Computed values

Mg₂N₄SiSn (No. 121)
functional: DD-RSH-CAM
theoretical min. direct gap: 3.820 eV

H₆RuSrZn (No. 160)
functional: PBE0
theoretical min. direct gap: 4.315 eV
c11: 95.97 GPa
c12: 46.92 GPa
c13: 28.39 GPa
c33: 67.65 GPa
c44: -8.73 GPa

BrClLuScTe₂ (No. 25), +3% (001) biaxial strain, out-of-plane dimension fixed
functional: HSE06+D3
theoretical min. direct gap: 2.025 eV
E(ε) − E(0): 16.61 meV atom⁻¹
mean in-plane stress σ∥ (positive = tensile): 2.553 GPa

Al₅As₃P₂ (No. 160)
functional: DFT-HSE06
theoretical min. direct gap: 3.035 eV

B20 GeRu (No. 198), -3% axial strain in the [001] direction
functional: DFT-HSE06
remark: doubtful
theoretical min. direct gap: 0.507 eV
observed: unstrained GeRu (B20 cubic, P213): band gap 0.15 eV (ceramic, electrical resistivity)

HgLi₂SeSnTe₃ (No. 8), +2.4% axial strain in the [010] direction
functional: DFT-HSE06
theoretical min. direct gap: 1.140 eV
E(ε) − E(0): 2.392 meV atom⁻¹
stress along the uniaxial loading direction (positive for tension): 1.022 GPa

BaBiKO₆W (No. 216)
functional: DFT-PBEsol
theoretical min. direct gap: 1.910 eV

GaSe₃Sn (No. 162), +1.5% (0001) biaxial strain, out-of-plane dimension fixed
functional: HISS
theoretical min. direct gap: 1.226 eV

Ca₂O₅RbTa (No. 71)
functional: CAM-B3LYP
theoretical min. direct gap: 8.139 eV

CuAu-ordered AlGaN₂, +1.12% shear deformation between [100] and [001]
functional: HSEsol
theoretical min. direct gap: 4.115 eV

Sr3Al2As3P (C2), +2.4% uniaxial strain along [100]
functional: DFT-HSE06
theoretical min. direct gap: 1.817 eV
E(ε) − E(0): 3.525 meV atom⁻¹
stress along the uniaxial loading direction (positive for tension): 1.740 GPa

Rb2TiCl6 (R-3), on the lattice of Rb2ZrCl6
functional: SG4
theoretical min. direct gap: 2.227 eV

CsSbTe₂ (No. 160)
functional: Hartree-Fock
theoretical min. direct gap: 6.261 eV

Sr4SSe3 (Pmmm), on the lattice of Ba4SSe3
functional: DFT-HSE06
theoretical min. direct gap: 3.183 eV

Ga5N4P (Imm2)
functional: DFT-HSE06
theoretical min. direct gap: 0.635 eV

Cd₃MgSe₆Zn₂ (No. 156), (112̄0) plane strained biaxially by +0.8%
functional: DFT-HSE06
theoretical min. direct gap: 1.738 eV
E(ε) − E(0): 0.897 meV atom⁻¹
mean in-plane stress σ∥ (positive = tensile): 0.677 GPa